At the GGA-PBEsol level, Pb3BPO3 (P63/mmc, hexagonal) (remark: without LO-TO splitting) shows a highest phonon wavenumber at q = 0 (without LO–TO splitting) of 1185 1/cm.
At the GGA-PBE level, La2Al2I (P63/mmc, hexagonal) (constrained to the La2Ru2I lattice) shows a mean nearest-neighbor separation of 2.981 angstrom and an average of the 3 shortest interatomic distances from the Al site of 2.514 angstrom.
According to GGA-PBEsol, MnAu2 (I4/mmm) has a ΔHf of -0.07 eV per atom.
According to MACE-MPA-0 (machine-learned potential), cinnabar-type HgSe (P3121) (+4.5% biaxial strain in the (10-10) plane, other dimensions held) has a strain energy per atom of 9.094 meV per atom and an average of the two in-plane principal stresses (tension taken as positive) of 0.883 GPa.
According to SevenNet-0 (machine-learned potential), TaSTe (F-43m, cubic) has an atomic volume of 24.8 Å³ per atom.
According to rSCAN, SbRuO3 (P4mm, tetragonal) has a density of states within about 0.2 eV of the Fermi energy of 0.408 states/eV per atom.
At the GGA-PBE level, GeSiN2O (P21, monoclinic) (+2% [010] uniaxial strain, lateral dimensions fixed) shows a strain energy per atom of 3.965 meV per atom and an applied uniaxial stress (σ > 0 for tension) of 5.231 GPa.
According to GGA-PBE, a 2D form of PdTaNbSe6 (both in-plane lattice constants changed by +2.4%) has a density of states within about 0.2 eV of the Fermi energy of 0.154 states/eV per atom, a strain energy per atom of 11.95 meV per atom and an average in-plane stress σ2D (+ tensile, − compressive) of 2.024 N/m.
At the PET-MAD-S 1.6 (machine-learned potential) level, Pb7S2Se5 (Immm) (remark: without LO-TO splitting) shows a highest phonon wavenumber at q = 0 (without LO–TO splitting) of 207 1/cm.
According to LDA, PbGeF2I2 (R-3m, rhombohedral) has a ΔHf of -1.58 eV per atom.
According to B3LYP, α-cristobalite SiO2 (P41212) has a calculated Eg (direct) of 7.533 eV. As measured, SiO2 (P42/mnm) has an optical gap of 8.75 eV (single crystal, 290 K, optical absorption threshold).
At the LDA level, TiSi (Cmmm) (-0.8% uniaxial strain along [001]) shows a density of states within about 0.2 eV of the Fermi energy of 0.553 states/eV per atom, a strain energy per atom of 0.546 meV per atom and an applied uniaxial stress (σ > 0 for tension) of -1.516 GPa.
At the PBE+D3(BJ) level, Al2NP (P-4m2, tetragonal) shows a K0 of 122 GPa.
According to GGA-PBE, Sc3InAl2N6 (P4mm, tetragonal) ((001) biaxial strain, ε = +0.8%) has a cell length a of 3.179 angstrom, a lattice parameter c of 13.09 angstrom, a mass per unit volume of 4.868 g/cm^3, a mean nearest-neighbor separation of 2.083 angstrom, a shortest center-to-vertex distance in the N coordination polyhedron of 2.032 angstrom and a maximum distance from N to its first-shell neighbors of 2.451 angstrom.
At the rev-vdW-DF2 level, CuAu-I ordered InGaAs2 (P-4m2) shows an atomic volume of 26.7 Å³ per atom.
According to PBE+D3(BJ), ReMoS2Te2 (P3m1, trigonal) has a cell length a of 3.277 angstrom, a lattice parameter c of 12.83 angstrom, a mass per unit volume of 8.369 g/cm^3, a mean nearest-neighbor separation of 2.503 angstrom, a shortest center-to-vertex distance in the Mo coordination polyhedron of 2.408 angstrom and a maximum distance from Mo to its first-shell neighbors of 2.706 angstrom.
At the GGA-PBEsol level, Ta4Co6RhCu (Cm, monoclinic) (1.5 GPa) shows a maximum distance from Ta to its first-shell neighbors of 2.952 angstrom and a dilatation ΔV/V of -0.575 %.
According to HSE06@PBE, Cd3ZnS2Se2 (Pm, monoclinic) (+1.5% [010] uniaxial strain) has a calculated Eg (direct) of 1.450 eV.
According to GGA-PBEsol, K2TaNbO6 (P4/mmm) (+5.4% shear strain between [001] and [100]) (remark: doubtful) has a mh* (harmonic average over directions) of 1.496 m_0.
According to r²SCAN, MnTiO3-II (2 GPa) has a cell length a of 5.161 angstrom, a lattice parameter c of 13.73 angstrom, a mass per unit volume of 4.743 g/cm^3, a mean nearest-neighbor separation of 1.913 angstrom, a shortest center-to-vertex distance in the Mn coordination polyhedron of 2.084 angstrom and a maximum distance from Mn to its first-shell neighbors of 2.240 angstrom. When MnTiO3 (II, R3c) at ambient pressure is measured, a = 5.205, c = 13.699 Å (298 K). When MnTiO3 (LiNbO3 structure (MnTiO3-II), R3c) at ambient pressure is measured, the density is 4.68 g/cm³.
According to GGA-PBEsol, tetragonal perovskite SrTaNO2 ((100) biaxial strain, ε = +4.5%) has a mh* (harmonic average over directions) of 0.392 m_0, a strain energy per atom of 61.74 meV per atom and an average of the two in-plane principal stresses (tension taken as positive) of 16.00 GPa.
At the GGA-PBE level, AuAgGa2 (Fm-3m, cubic) (3 GPa) shows a density of states within about 0.2 eV of the Fermi energy of 0.365 states/eV per atom and an average Fermi velocity of 11.46 10⁵ m/s.
At the rev-vdW-DF2 level, InBNP (P3m1, trigonal) shows a ΔHf of 0.21 eV per atom.
According to r²SCAN, a 2D form of PbFI (both in-plane lattice constants changed by -0.75%) has a calculated energy band gap of 2.75 eV.